Calculated properties

Within DFT (PBEsol), SrPdAs (P63/mmc) is found to have a density of states N(E) averaged over approximately E_F ± 0.2 eV of 0.712 states/eV per atom.
Within r2SCAN meta-GGA, post-aragonite SrCO3 (remark: doubtful) is found to have an orientationally averaged effective hole mass (harmonic average) of 1.705 mₑ.
Within PET-MAD-S 1.6 (machine-learned potential), C40 TaGe2 (remark: without LO-TO splitting) is found to have a highest phonon wavenumber at q = 0 (without LO–TO splitting) of 240 cm-1.
AuHg2AlS4 (I-42m) was studied in HSE06 hybrid DFT, where its ΔH_f equals -0.48 eV/atom.
Within WC, Sr2MnMgO2Se2 (Cm) (remark: doubtful: it includes the strain energy of another functional's geometry) is found to have a ΔH_f of -2.04 eV/atom.
Within DFT (PBEsol), GaAsO4 (I-4) is found to have a mean atomic volume of 16.4 Å³ per atom. Measurements on GaAsO4 (P3121) find a volume of 13.63 Å³/atom (293 K, diffraction).
Sr2PtCo3 (R-3m) was studied in BLYP, where its density of states N(E) averaged over approximately E_F ± 0.2 eV equals 1.134 states/eV per atom, its electron spin polarization in an energy window around E_F equals -60.01 % and its largest single-site spin moment (m_max) equals 1.449 μB.
Within DFT (PBEsol), Rb2CrBr4 (I4/mmm) is found to have a density of states N(E) averaged over approximately E_F ± 0.2 eV of 0.126 states/eV per atom, an electron spin polarization in an energy window around E_F of 100 % and a largest single-site spin moment (m_max) of 3.635 μB.